First-principles data

HSEsol gives Cs₃AgI₄ (cesium silver iodide) [I4̄3m, no. 217] a computed Eg (direct) of 4.07 eV and a density of 4.66 g/cm^3.
DFT-r2SCAN gives HfO2 [Pca21] a computed Eg (direct) of 5.17 eV. Measurements on HfO2 (monoclinic, P21/c) find a smallest direct gap of 5.61 eV (powder, 300 K, diffuse reflectance).
DFT-HSE06 predicts that niobium dioxide chloride (NbO₂Cl) [Pnma, no. 62] has a computed Eg (direct) of 4.12 eV.
DFT-HSE06 gives Rb2Pb2O5 [C2/m] a computed Eg (direct) of 1.83 eV.
DFT-HSE06 gives RbK₄As₂ (rubidium potassium arsenide) [R3̄m, no. 166] a computed Eg (direct) of 0.41 eV.
DFT-HSE06 gives Zn₂In₂S₅ (zinc indium sulfide) [P6₃mc, no. 186] a computed Eg (direct) of 0.86 eV. In the lab, it shows an optical gap of 2.5 eV (hexagonal, 300 K, from fundamental absorption edge).
DFT-HSE06 predicts that Hg2TaBr6 [P-1] has a computed Eg (direct) of 1.91 eV.
DFT-HSE06 gives Li3BN2 [I-42d] a computed Eg (direct) of 4.56 eV.
HSEsol gives SrBe₂P₂ (strontium beryllium phosphide) [I4/mcm, no. 140] a computed Eg (direct) of 2.03 eV, a density of 2.91 g/cm^3 and a decomposition energy ΔEd (compound minus competing phases) of 117 meV per atom.
DFT-HSE06 predicts that RbAgS [P4/nmm] has a computed Eg (direct) of 1.69 eV.
r2SCAN+rVV10 predicts that Rb₂TcI₆ (rubidium technetium iodide) [I4/m, no. 87] has a computed Eg (direct) of 1.20 eV.
DFT-HSE06 predicts that RbRhF₄ (rubidium rhodium fluoride) [I4/mcm, no. 140] has a computed Eg (direct) of 2.75 eV.
DFT-HSE06 gives BaBi₄Se₃Te₄ [P3̄m1, no. 164] a computed Eg (direct) of 0.71 eV.
DFT-HSE06 predicts that double perovskite Ba₂LuNbO₆ has a computed Eg (direct) of 4.53 eV.
DFT-HSE06 predicts that Ca2AuAs [Fm-3m] has a computed Eg (direct) of 0.38 eV.
DFT-HSE06 gives Ag2TeO4 [Cmmm] a computed Eg (direct) of 1.21 eV.
DFT-HSE06 predicts that LBO (lithium triborate) has a computed Eg (direct) of 8.32 eV and a density of 2.47 g/cm^3. When it is measured, the band gap is 7.75 eV (298 K, direct) and the density is 2.47 g/cm³ (298 K).
DFT-HSE06 gives CsTlF₄ (cesium thallium fluoride) [I4₁/a, no. 88] a computed Eg (direct) of 4.84 eV.
DFT-PBE predicts that silver selenide (Ag₂Se) [R32, no. 155] has a computed Eg (direct) of 1.78 eV. In the lab, Ag2Se (P212121) shows a band gap of 0.15 eV.
DFT-HSE06 predicts that Cs2ZrF6 [Fm-3m] has a computed Eg (direct) of 9.41 eV.
DFT-HSE06 gives Cs2CdRuTe4 [I-42m] a computed Eg (direct) of 0.84 eV.
DFT-HSE06 gives tungsten dioxydiiodide (WO₂I₂) [Imm2, no. 44] a computed Eg (direct) of 0.71 eV.
DFT-HSE06 predicts that orthorhombic barium bromide has a computed Eg (direct) of 5.35 eV.
DFT-HSE06 gives CuHg₂InSe₄ (copper mercury indium selenide) [Cm, no. 8] a computed Eg (direct) of 0.24 eV.